Simulation summary

Hg4S3Se (P3m1) was studied in Stillinger-Weber (force field), where its mean atomic volume equals 26 Å^3/atom.

BiRuO3 (R3c) (-1.6% biaxial strain in the (0001) plane) was studied in MACE-MPA-0 (machine-learned potential), where its strain energy per atom equals 4.429 meV atom⁻¹ and its mean in-plane normal stress in the tension-positive convention equals -3.376 GPa.

NbP (I41md, tetragonal) (+2% biaxial strain parallel to (001), zero out-of-plane strain) was studied in PBEsol, where its strain energy per atom equals 18.55 meV atom⁻¹ and its mean in-plane normal stress in the tension-positive convention equals 9.505 GPa.

Within PBE, Ba2Pd7Hg3O14 (C2/m, monoclinic) (uniaxial [001] strain of +2.4%, laterally clamped) is found to have a nearest-neighbor distance averaged over all atoms of 2.106 Å, a shortest bond length from Hg to its first coordination sphere of 2.067 Å and a longest Hg bond length in the first coordination shell of 2.446 Å.

Within r2SCAN, Li4WO4 (I4/mmm, tetragonal) (remark: doubtful) is found to have a harmonic mean of the directional hole effective masses of 0.277 m0.

ordered Ba0.5Ca0.5TiO3 (Fm-3m, cubic) (-0.75% (111) biaxial strain) was studied in PBEsol, where its mean atomic volume equals 12 Å^3/atom.

ordered GaTe0.25Se0.75 (P3m1, trigonal) (external pressure of 4 GPa) was studied in PBE, where its harmonic mean of the directional hole effective masses equals 0.157 m0.

c-Si was studied in GFN1-xTB (tight binding), where its Hill-averaged shear modulus GH equals 46.83 GPa, its aggregate Young's modulus Y (VRH) equals 118.5 GPa, its elastic stiffness constant C11 equals 129.1 GPa, its elastic stiffness constant C12 equals 61.46 GPa, its elastic stiffness constant C44 equals 58.24 GPa and its νH equals 0.265. When it is measured, the shear modulus is 65 GPa, the Young's modulus is 160 GPa (roughly), the C11 is 165.6 GPa (298 K), the C12 is 64 GPa (cubic, single crystal, 298 K), the C44 is 80 GPa (cubic) and the Poisson's ratio is 0.22 (diamond, single crystal).